Calculated properties

1. tetragonal Ti$_2$CoAl$_2$ (I4mm, #107), neutral Al monovacancy (12-fold site), 25-atom cell: DFT-LDA density of electronic states g(E) within roughly 0.4 eV on either side of the Fermi level 0.955 states/eV per atom
2. Mg3La4Ge (P4/mmm): SG4 density of electronic states g(E) within roughly 0.4 eV on either side of the Fermi level 0.949 states/eV per atom
3. ScFeGe (P4/nmm): HSE12s density of electronic states g(E) within roughly 0.4 eV on either side of the Fermi level 0.318 states/eV per atom, spin polarisation of the electronic states near the Fermi level -41.03 %, largest on-site spin moment 3.366 μ_B [experiment: ScFeGe (P-62m): ordered moment = 0.53 μB (for Fe, at 4 K, by neutron diffraction, on a single crystal)]
4. rhombohedral La$_2$AsSe (R-3m, #166), neutral As monovacancy, 28-atom cell: GGA-PBEsol density of electronic states g(E) within roughly 0.4 eV on either side of the Fermi level 0.503 states/eV per atom
5. monoclinic La$_6$Sc$_3$CoPt$_5$ (C2/m, #12), far pair: WC density of electronic states g(E) within roughly 0.4 eV on either side of the Fermi level 1.014 states/eV per atom
6. Y2IrNi3As4 (P-4m2), Si substituting for As (site 1 of 3), 1 in 16: SCAN+rVV10 density of electronic states g(E) within roughly 0.4 eV on either side of the Fermi level 0.469 states/eV per atom
7. orthorhombic NbTe$_5$ (Cmcm, #63), neutral Te antisite on the Nb site, 36-atom cell: rVV10 density of electronic states g(E) within roughly 0.4 eV on either side of the Fermi level 0.512 states/eV per atom
8. tetragonal Ca$_3$MgIn$_{12}$ (P4/mmm, #123): r²SCAN (remark: doubtful) density of electronic states g(E) within roughly 0.4 eV on either side of the Fermi level 0.449 states/eV per atom
9. Ti2NbNi3Cu3Al3 (Imm2): r²SCAN density of electronic states g(E) within roughly 0.4 eV on either side of the Fermi level 0.353 states/eV per atom, Voigt–Reuss–Hill shear modulus 68.24 GPa, isotropic Young's modulus in the Voigt–Reuss–Hill (VRH) scheme 180.7 GPa, formation energy referenced to the F-43m phases of TiNiCuAl and NbNiCuAl -15.73 meV/atom, ν (Hill average) 0.324, speed of sound (longitudinal, polycrystalline) 6.247 km s⁻¹
10. orthorhombic Nb$_2$Pd (Fmmm, #69), W substitutional on Nb, 1 in 18: TM density of electronic states g(E) within roughly 0.4 eV on either side of the Fermi level 0.736 states/eV per atom
11. monoclinic Hf$_3$Zr$_3$Ti$_2$N$_8$ (Cm, #8), neutral Zr monovacancy (site 2 of 3), 48-atom cell: v2-sregTM density of electronic states g(E) within roughly 0.4 eV on either side of the Fermi level 0.325 states/eV per atom
12. Hf2Si (I4/mcm), Y substituting for Hf, 1 in 16: r²SCAN density of electronic states g(E) within roughly 0.4 eV on either side of the Fermi level 0.476 states/eV per atom
13. monoclinic ScZrCoSi$_2$ (C2/m, #12), neutral Co antisite on the Zr site, 30-atom cell: optB88-vdW density of electronic states g(E) within roughly 0.4 eV on either side of the Fermi level 0.693 states/eV per atom, spin polarisation of the electronic states near the Fermi level -2.79 %, net spin magnetic moment per cell 1.106 μ_B, largest on-site spin moment 0.952 μ_B
14. tetragonal LaIrAl$_6$ (P4/mmm, #123), neutral Ir monovacancy, 32-atom cell: vdW-DF-cx density of electronic states g(E) within roughly 0.4 eV on either side of the Fermi level 0.323 states/eV per atom
15. TiRh2Al (I4/mmm), neutral Ti-on-Al antisite, 32-atom cell: HSE12s density of electronic states g(E) within roughly 0.4 eV on either side of the Fermi level 0.339 states/eV per atom
16. tetragonal ordered Ta$_{2.5}$Nb$_{0.5}$Rh (P-4m2, #115): r2SCAN+SOC density of electronic states g(E) within roughly 0.4 eV on either side of the Fermi level 0.637 states/eV per atom
17. tetragonal Hf$_4$ZrCN$_4$ (I4mm, #107), neutral C monovacancy, 50-atom cell: HSE density of electronic states g(E) within roughly 0.4 eV on either side of the Fermi level 0.240 states/eV per atom
18. A15 V$_3$Au, Mo substitutional on Au, 1 in 8: HSE density of electronic states g(E) within roughly 0.4 eV on either side of the Fermi level 0.751 states/eV per atom
19. monoclinic Pd$_2$AgSn (C2/m, #12): r²SCAN (remark: doubtful: the average over energy may be far from the value at the Fermi level itself, and can even change the other way) density of electronic states g(E) within roughly 0.4 eV on either side of the Fermi level 0.434 states/eV per atom
20. tetragonal Zr$_4$NbGa$_3$ (I4/mcm, #140), Ta substitutional on Zr, 12.5% Ta: HISS density of electronic states g(E) within roughly 0.4 eV on either side of the Fermi level 0.669 states/eV per atom
21. tetragonal Mo$_3$B$_2$ (P4/mbm, #127), Si substitutional on Mo (6-fold site), 1 in 18: HSE density of electronic states g(E) within roughly 0.4 eV on either side of the Fermi level 0.376 states/eV per atom
22. trigonal NbS (P3m1, #156): DFT-LDA density of electronic states g(E) within roughly 0.4 eV on either side of the Fermi level 0.596 states/eV per atom
23. orthorhombic Sc$_3$HfZr$_2$Ir$_6$ (Cmmm, #65): HSE density of electronic states g(E) within roughly 0.4 eV on either side of the Fermi level 0.366 states/eV per atom, formation energy referenced to the P4/mmm phases of ScHfIr$_2$ and ScZrIr$_2$ 1.123 meV/atom
24. orthorhombic CoIn$_2$ (Fddd, #70): r²SCAN density of electronic states g(E) within roughly 0.4 eV on either side of the Fermi level 0.860 states/eV per atom